DFT results

RhPdIn2 (Pm-3m)
functional: mBEEF
remark: doubtful: it includes the strain energy of another functional's geometry
enthalpy of formation: -0.50 eV per atom

Cs4KCuO2S (P4/mmm)
functional: r2SCAN
density: 3.809 g/cc
mean nearest-neighbour (NN) spacing: 2.616 Å
length of lattice vector a: 5.908 Å
lattice parameter c: 8.722 Å
average S-site bond length (12 nearest neighbors): 3.847 Å

Zr2SbP (P63/mmc)
functional: HSE06
theoretical electronic band gap: 0.00 eV

Nb5Mn (P4/mmm)
functional: PBEsol
density of states N(E) averaged over approximately E_F ± 0.2 eV: 0.933 states/eV per atom

ZrSeTe (P2/m)
functional: r²SCAN+D3(BJ)
cell volume per atom: 28.4 Å3/atom

CaLa2IrO6 (R-3), cell parameters taken from CaLa2CoO6
functional: HSE12
largest local magnetic moment (spin contribution): 0.730 Bohr magnetons

CsK2MnS4 (I-42m)
functional: LDA+U
total magnetic moment per atom: 0.25 μB/atom

Co2NiAl5 (R-3m), under an applied pressure of 3 GPa
functional: PBEsol
cell volume per atom: 13.2 Å3/atom

CrFeAl (I4mm)
functional: SevenNet-l3i5 (machine-learned potential)
remark: doubtful: it relaxed to a cell whose proportions differ from the given one's by over 8%
modulus of rigidity (Hill average): 64.94 GPa
VRH-averaged elastic modulus E: 173.3 GPa
elastic stiffness constant C11: 209.9 GPa
elastic stiffness constant C12: 149.7 GPa
elastic stiffness constant C13: 147.5 GPa
elastic stiffness constant C33: 275.9 GPa

Fe3Ge (Fm-3m)
functional: LDA
total magnetic moment per atom: 1.20 μB/atom
experiment: saturation moment per atom = 1.323 μB (saturation magnetisation)

Pb3Ni2Se5 (Cmmm)
functional: BEEF-vdW
density of states N(E) averaged over approximately E_F ± 0.2 eV: 0.663 states/eV per atom

B2ClBr5 (Pm), under an applied pressure of 4 GPa
functional: DSH
theoretical electronic band gap: 5.75 eV

YSO (P1)
functional: SevenNet-0 (machine-learned potential)
enthalpy of formation: -2.41 eV per atom

zinc-blende ZnSe (F-43m), +1.2% shear strain between [110] and [001]
functional: DD-r²SCANH
theoretical minimum direct band gap: 2.563 eV
experiment: unstrained ZnSe (F-43m): band gap = 2.8 eV (0 K)

ZnInPTe (R3m)
functional: LDA
enthalpy of formation: -0.24 eV per atom

cubic PbTiO3 (Pm-3m)
functional: PBEsol
lowest photon energy hν with α ≥ 10 μm⁻¹: 2.612 eV
R(589 nm): 29.73 %
index of refraction at 589 nm: 3.398
k (589 nm): 0.028
index of refraction at 193 nm: 2.519
k (193 nm): 2.259
experiment: PbTiO3 (P4mm): refractive index = 2.668 (ceramic, at 633 nm)

half-Heusler YNiBi (F-43m), -2% equibiaxial strain in (001)
functional: optB88-vdW
minimum optical phonon frequency ω_min at the Γ point (imaginary modes negative): 144.3 cm⁻¹

HgMnF6 (C2/m)
functional: r²SCAN+rVV10
total magnetic moment per atom: 0.38 μB/atom

Ti4ZnRh (P4/nmm), -1.5% uniaxial deformation along [110]
functional: PET-OMAD-S (machine-learned potential)
energy difference ΔE with respect to the unstrained lattice: 1.259 meV per atom
axial stress under uniaxial loading (tensile positive): -1.718 GPa

La3Ag2NiGa2Sn (Amm2)
functional: HSE06
theoretical electronic band gap: 0.00 eV

SrSe2 (Pnma)
functional: PBEsol
cell volume per atom: 28.4 Å3/atom

B20 MnSi (P213)
functional: r2SCAN
cell volume per atom: 11.8 Å3/atom
experiment: volume = 11.82 Å³/atom (diffraction)

RbYIn2Cl6 (R3)
functional: vdW-DF-cx
hole eff. mass (directional harmonic avg.): 2.286 mₑ

CdH2 (Pbcn)
functional: vdW-DF-C09
cell volume per atom: 11.3 Å3/atom